First-principles data

According to PET-OMat-S (machine-learned potential), Hf2ZrScAl6 [C2] has a formation energy per atom of -0.45 eV per atom.

According to HSE06, a (010)-oriented Y2NiGe6 surface [Amm2] (7.9-Å-thick slab) has a work function φ of 4.21 eV.

According to PBEsol, TaPtGe [P21/m] has a calculated bandgap energy of 0.00 eV.

At the mBEEF level, Ir2AlInO8 [P-1] shows a formation energy per atom of -1.46 eV per atom.

According to r2SCAN, Al4In3GaN8 [Cm] has a V/N of 12.4 Å³/atom.

According to HSE06, InMnGaF6 [P312] has a largest atomic spin magnetic moment of 4.478 μB.

According to LDA, a (110)-oriented MgAu8Al2 surface [C2/m] (7.7-Å-thick slab) has a work function φ of 5.22 eV.

At the PBEsol level, AgLi2AsTe4 [I-42m] shows a formation energy per atom of -0.25 eV per atom.

At the HSE12s level, a (001)-oriented Ba8AuIn2 surface [C2/m] (7.6-Å-thick slab) (remark: doubtful: it includes the strain energy of another functional's geometry) shows a γ_surf of 0.46 J/m^2.

At the HSE06 level, neutral antisite Se on the Cu sublattice (next to 1 Cu, 2 S, 2 Se and 2 Zr) in Cu2ZrSSeTe [P-1] (supercell size: 24 atoms) (remark: doubtful) shows a total spin magnetic moment of the cell of 0.500 μB and a largest atomic spin magnetic moment of 0.223 μB.

According to PBEsol, a neutral vacancy on the Mg sublattice in MgZrPdAg [F-43m] (supercell size: 32 atoms) has a mean density of states in a window of roughly ±0.4 eV centred on E_F of 0.691 states/eV per atom.

At the HSE06 level, Ga4Al3P4As3 [Cm] shows an a-axis length of 17.12 Å, a b lattice parameter of 3.932 Å and a c of 9.628 Å.

According to DSH, Pd at the Hf position in 1T-HfS2 [P-3m1] (1 of 9 replaced) has a calculated max. energy gap near E_F of 1.747 eV and a calculated energy separation between the highest filled and lowest empty states of 1.747 eV. When undoped HfS2 (P-3m1) is measured, the band gap is 2.02 eV (300 K, transmittance and thermoreflectance).

According to TM, NpIr2Si2 [P4/nmm] (remark: not the ground state) has a mean density of states in a window of roughly ±0.4 eV centred on E_F of 1.019 states/eV per atom, a DOS spin polarization near E_F of 50.32 % and a largest atomic spin magnetic moment of 3.431 μB.

According to optB88-vdW, a (110)-oriented Sr3Al2Ge4 surface [C2/m] (15.8-Å-thick slab) (remark: doubtful: the differences between the cells may be largely numerical noise or rounding) has a work function φ of 3.24 eV.

According to HSE06, a (100)-oriented Ag3AsS4 surface [I-42m] (11.3-Å-thick slab) has a γ_surf of 0.28 J/m^2.

According to HISS, a (010)-oriented Cd5S2Se2Te surface [Cm] (4.3-Å-thick slab) has an IP of 6.61 eV.

At the N12 level, a neutral S vacancy in PdNi2S4 [I41/amd] (28-atom cell, from the pure elements) (remark: doubtful: it includes the strain energy of another functional's geometry) shows an energy of formation of 0.79 eV.

According to HSEsol, Bi substituting for Mn in rock-salt MnN [Fm-3m] (1 in 16) (remark: not the ground state; doubtful) has a total spin magnetic moment of the cell of 59.93 μB.

According to r2SCAN, neutral antisite Se on the Sn sublattice in a sheet of Hf2SnSe6 (supercell size: 36 atoms) has an IP of 6.26 eV.

At the r2SCAN level, Ga2Al2As3Sb [Cmm2] shows a V/N of 24.4 Å³/atom.

At the PBEsol level, a neutral vacancy on the Cl sublattice in H6CoN2Cl2 [Imma] (supercell size: 44 atoms) shows an average outward displacement of the defect's nearest neighbors of 0.086 Å and a largest host-atom relaxation distance of 0.402 Å.

At the r2SCAN level, Na at the Hf position (site 3 of 3) in Hf5TaC4N2 [P-3m1] (1 of 15 replaced) shows an energy of substitution of 3.39 eV.

At the PBEsol level, Zr2VSi2 [P4/mbm] shows a lowest optical phonon frequency at Γ (imaginary shown as negative) of 111.8 cm^-1.

At the MACE-MPA-0 (machine-learned potential) level, NiAu4 [I4/m] shows a V/N of 16.6 Å³/atom.

According to HSE06, neutral antisite Ni on the Co sublattice in Rb2CoNi2S4 [Fmmm] (vs. pure elements, 36 atoms/cell) (remark: doubtful: it includes the strain energy of another functional's geometry) has an energy of formation of -0.23 eV.

At the r²SCAN+SOC level, a neutral P vacancy (4-fold site) in Ca2Pt7ZnP3 [I-4m2] (26-atom cell, from the pure elements) (remark: doubtful: it includes the strain energy of another functional's geometry) shows an energy of formation of 3.09 eV.

At the PBEsol level, a neutral Mn vacancy in MnRh [Pm-3m] (32-atom cell, Mn-rich) shows an energy of formation of 1.94 eV.

At the HISS level, Pb at the In position (site 3 of 4) in AgIn4Bi [Pm] (with 12.5% lead) shows a mean density of states in a window of roughly ±0.4 eV centred on E_F of 0.365 states/eV per atom.

According to r2SCAN, a (11-20)-oriented SrCaRhGa surface [R3m] (4.3-Å-thick slab) has a mean nearest-neighbour (NN) spacing of 2.625 Å, a film thickness t from the outermost nuclear positions of 3.025 Å and a smallest interatomic separation of 2.388 Å.

According to vdW-DF3-opt1, Cr substituting for Al in A15 Nb3Al [Pm-3n] (1 in 16) has a mean density of states in a window of roughly ±0.4 eV centred on E_F of 1.203 states/eV per atom.

At the r2SCAN level, Y2SnC [P63/mmc] shows a V/N of 22.5 Å³/atom.